First-principles data

formula  symmetry  system  theory  average volume per atom [Å³ per atom]  experimental value
ordered In₀.₂Al₀.₈P₀.₅Sb₀.₅  #8  +1.5% uniaxial strain parallel to [010]  DFT-PBE  26.3  -
TaNbMo2Al12  Pmmm  -3.6% uniaxial strain along [100]  DFT-PBEsol  15.1  -
L12 Ni₃Mn  #221  -  MS2  10.9  volume 11.60 Å³/atom (diffraction)
ZrMoN₂  #187  -  DFT (LDA)  10.5  -
SnAg₂Au  #25  -1.6% equibiaxial strain in (010)  PET-OMAD-S (machine-learned potential)  18.5  -
SbTiO₃  #160  -  MACE-MPA-0 (machine-learned potential)  13.9  -
FeCo  #74  +0.8% equibiaxial strain in (001)  EAM (force field)  11.5  unstrained FeCo (Pm-3m): volume 11.66 Å³/atom (diffraction)
ordered Ga₁.₅Al₁.₅As₁.₅Sb₀.₅Bi  #8  -  DFT-PBE  27.7  -
NiLaSi  #109  -3% equibiaxial strain in (001)  DFT-r2SCAN  19.8  -
TaSbO₅  #38  -  DFT-PBEsol  13.8  -
ordered PbS₀.₂Te₀.₈  #139  under 4 GPa pressure  CHGNet 0.3.0 (machine-learned potential)  31.0  -
GeSi9  R3m  -  DFT-PBE  20.7  -